Benchmark for hexagonal Pr2O3

Density
- calculated, r²SCAN: 6.85 g/cm³
- calculated, GGA-PBE: 7.161 g/cm³
- calculated, r²SCAN+rVV10: 6.94 g/cm³
- measured: 7.07 g/cm³ (hexagonal)
- measured: 6.88 g/cm³ (trigonal)

Lattice constant c
- calculated, vdW-DF-cx: 6.01 Å
- calculated, vdW-DF2: 6.298 Å
- calculated, DFT-LDA: 5.941 Å
- calculated, HSE: 6.086 Å
- calculated, B3LYP: 6.208 Å
- calculated, HSEsol: 6.008 Å
- calculated, r²SCAN: 6.074 Å
- calculated, optB88-vdW: 6.093 Å
- calculated, GGA-PBEsol: 6.006 Å
- calculated, GGA-PBE: 6.012 Å
- calculated, revTPSS: 6.03 Å
- calculated, AM05: 6.029 Å
- calculated, PBE0: 6.085 Å
- calculated, SCAN: 6.06 Å
- measured: 5.996 Å (hexagonal La2O3 type)
- measured: 6.008 Å (trigonal)

Static dielectric constant
- calculated, r²SCAN: 20.8
- measured: 14.9 (hexagonal, bulk value)

Lattice constant a
- calculated, revPBE+D3: 3.892 Å
- calculated, GGA-PBEsol: 3.864 Å
- calculated, HSE: 3.884 Å
- calculated, PBE+D3: 3.889 Å
- calculated, vdW-DF3-opt2: 3.883 Å
- calculated, HSE06+D3: 3.859 Å
- calculated, PBE0: 3.885 Å
- calculated, DFT-LDA: 3.847 Å
- calculated, AM05: 3.866 Å
- calculated, r²SCAN: 3.89 Å
- calculated, HSEsol: 3.859 Å
- calculated, GGA-PBE: 3.834 Å
- calculated, rVV10: 3.917 Å
- calculated, optB86b-vdW: 3.886 Å
- measured: 3.85 Å (powder X-ray diffraction)
- measured: 3.86 Å (D5_2 type)

Highest zone-center phonon (calculated without LO-TO splitting)
- calculated, r²SCAN: 455 cm⁻¹
- measured: 413 cm⁻¹ (single crystal, Raman spectroscopy)

Band gap
- calculated, LDA (VWN): 0.00 eV
- calculated, r²SCAN+U, with Pr³⁺ and U = 5 eV, on the r²SCAN structure: 3.44 eV
- calculated, GGA-PBE: 0.00 eV
- measured: 3.9 eV (single crystal, optical absorption edge)